{"formula": "trigonal Pd6Ca2Ge3", "sg": "No. 157", "xc": "DFT (r2SCAN)", "unit cell dimension a [Å]": 7.392, "length of lattice vector c [Å]": 4.271}
{"formula": "Mg2ZnN2", "sg": "I4/mmm", "case": "(110) surface, 8.8 Å film", "xc": "hybrid DFT (HSE06)", "mean distance to the closest neighbouring atom [Å]": 1.955, "film thickness measured between the outermost atomic centers [Å]": 7.103, "separation of the closest pair of atoms [Å]": 1.834}
{"formula": "cubic WSTe", "sg": "No. 216", "xc": "DFT-PBEsol", "atomic volume [Å3/atom]": 22}
{"formula": "tetragonal Al5RhMoW", "sg": "No. 123", "case": "substitutional Zn impurity at the Al site (next to 6 Al, 2 Mo, 2 Rh and 2 W), 1-in-20 replacement", "xc": "DFT-PBEsol", "density of states N(E) averaged over approximately EF ± 0.4 eV [states/eV per atom]": 0.671}
{"formula": "monoclinic Cd4PdZnPt6Y4", "sg": "No. 8", "xc": "DFT-PBEsol", "heat of formation [eV atom⁻¹]": -0.8}
{"formula": "monoclinic Ni2Fe3Mn", "sg": "No. 12", "case": "(001) facet, 5.2-Å-thick slab", "xc": "DFT (r2SCAN)", "net magnetization [μB per atom]": 2.4}
{"formula": "monoclinic Ni3CoGe4", "sg": "No. 6", "case": "neutral Co vacancy, 32 atoms/cell", "xc": "DFT (LDA)", "density of states N(E) averaged over approximately EF ± 0.4 eV [states/eV per atom]": 0.360}
{"formula": "monoclinic CuFrCl3", "sg": "No. 15", "case": "neutral Cl vacancy (5-fold site), pure-element reservoirs, 30-atom supercell", "xc": "DFT-PBEsol", "formation energy [eV]": 0.8}
{"formula": "trigonal ordered GaTe0.5Se0.5", "sg": "No. 156", "case": "2D sheet, 1L", "xc": "rev-vdW-DF2", "theoretical band-gap energy [eV]": 1.2, "experimental value": "GaTe0.5Se0.5 (alloy, monoclinic, C2/m): band gap = 1.8 eV (nanostructure, photoluminescence)"}
{"formula": "Cs3MgH5", "sg": "I4/mcm", "case": "Sb substituting for Mg, 1 in 4", "xc": "vdW-DF2", "total magnetic moment per cell [μB]": 1.002, "highest spin magnetic moment among all atomic sites [μB]": 0.176}
{"formula": "tetragonal CuYSb2", "sg": "No. 129", "case": "(100) facet, 6.4-Å-thick slab", "xc": "DFT-PBEsol", "electron work function [eV]": 4.2}
{"formula": "rhombohedral AcOH", "sg": "No. 166", "case": "(10-10) facet, 3.6-Å-thick slab", "xc": "HISS", "CBM depth below vacuum [eV]": 1.5}
{"formula": "tetragonal ordered Rb0.5K0.5LiSe", "sg": "No. 99", "case": "neutral K vacancy, pure-element reservoirs, 48-atom supercell", "xc": "PET-OMAD-S (machine-learned potential)", "formation energy [eV]": 1.8}
{"formula": "alpha-magnesium sesquicarbide", "case": "(100) facet, 10.5-Å-thick slab", "xc": "TASK", "theoretical band-gap energy [eV]": 2.5}
{"formula": "Sc3RhGaAl2SnGe", "sg": "Pm", "xc": "hybrid DFT (HSE06)", "density of states N(E) averaged over approximately EF ± 0.4 eV [states/eV per atom]": 0.264, "ΔE_mix vs. Amm2 Sc3RhGaAl2Ge2 and Amm2 Sc3RhGaAl2Sn2 [meV atom⁻¹]": 9.433}
{"formula": "TaHf2S3Se3", "case": "substitutional vanadium impurity at the Ta site in a sheet, dopant: V, 25%", "xc": "DFT (r2SCAN)", "electron work function [eV]": 5.2}
{"formula": "Mg4IrPtAl2", "sg": "P-6m2", "xc": "DFT (r2SCAN)", "density of states N(E) averaged over approximately EF ± 0.4 eV [states/eV per atom]": 0.440}
{"formula": "A15 SnTa3", "case": "substitutional Al impurity at the Sn site, 1-in-16 replacement", "xc": "DFT (r2SCAN)", "density of states N(E) averaged over approximately EF ± 0.4 eV [states/eV per atom]": 0.930}
{"formula": "cubic Ag4TeO4S", "sg": "No. 198", "case": "substitutional Fe impurity at the Ag site (6-fold site), 1-in-16 replacement", "xc": "DFT-PBEsol", "remark": "doubtful: the moment doesn't fit the electron count, so bands are partly filled on this k-mesh", "total magnetic moment per cell [μB]": 3.25, "highest spin magnetic moment among all atomic sites [μB]": 2.905}
{"formula": "orthorhombic NiPt3Co4", "sg": "No. 71", "case": "(010) facet, 3.7-Å-thick slab", "xc": "DFT (r2SCAN)", "γ_surf [J m⁻²]": 2.2}
{"formula": "hexagonal LaMg2", "sg": "No. 194", "xc": "DFT (LDA)", "density of states N(E) averaged over approximately EF ± 0.4 eV [states/eV per atom]": 1.094}
{"formula": "monoclinic TiMn2S4", "sg": "No. 12", "xc": "DFT (LDA)", "net magnetization [μB per atom]": 0.9}
{"formula": "tetragonal LaMg4Sr3", "sg": "No. 123", "case": "substitutional Na impurity at the Sr site (8-fold site), 1-in-12 replacement", "xc": "PET-OMAD-S (machine-learned potential)", "ΔE_sub [eV]": 0.5}
{"formula": "orthorhombic Ga3Pt4Y2Si", "sg": "No. 21", "xc": "WC", "density of states N(E) averaged over approximately EF ± 0.4 eV [states/eV per atom]": 0.447}
{"formula": "trigonal ordered Ga0.75Al0.25Se0.625S0.375", "sg": "No. 156", "xc": "RS-DDH", "theoretical maximum gap around the Fermi energy [eV]": 2.007, "theoretical energy gap between occupied and unoccupied states [eV]": 2.007}
{"formula": "rhombohedral NiMnF6", "sg": "No. 148", "xc": "DFT (r2SCAN)", "heat of formation [eV atom⁻¹]": -2.5}
{"formula": "orthorhombic SnCs2BrI3", "sg": "No. 71", "case": "(100) facet, 8.6-Å-thick slab", "xc": "DFT-PBEsol", "CBM depth below vacuum [eV]": 3.3}
{"formula": "rhombohedral SrB2MnO6", "sg": "No. 148", "case": "neutral Mn on the Sr site, 40 atoms/cell", "xc": "evGW0@r2SCAN", "theoretical maximum gap around the Fermi energy [eV]": 4.138, "theoretical energy gap between occupied and unoccupied states [eV]": 4.138}
{"formula": "trigonal GaRhMg", "sg": "No. 157", "case": "neutral Rh vacancy (next to 6 Ga and 3 Mg), 27 atoms/cell", "xc": "hybrid DFT (HSE06)", "density of states N(E) averaged over approximately EF ± 0.4 eV [states/eV per atom]": 0.277}
{"formula": "HfCu2", "sg": "P6/mmm", "case": "(10-11) surface, 15.6 Å film", "xc": "r2SCAN+SOC", "theoretical band-gap energy [eV]": 0.0}
{"formula": "Ga2SiS", "sg": "I-42d", "xc": "MACE-MPA-0 (machine-learned potential)", "remark": "without LO-TO splitting", "highest Γ-point phonon frequency [cm⁻¹]": 311}
{"formula": "TiNb5W2Co4", "sg": "I4/mmm", "xc": "hybrid DFT (HSE06)", "remark": "doubtful: it includes the strain energy of another functional's geometry", "ΔE_mix vs. P4/mmm Ti3WCo2 and P4/mmm Nb3WCo2 [meV atom⁻¹]": -44.62}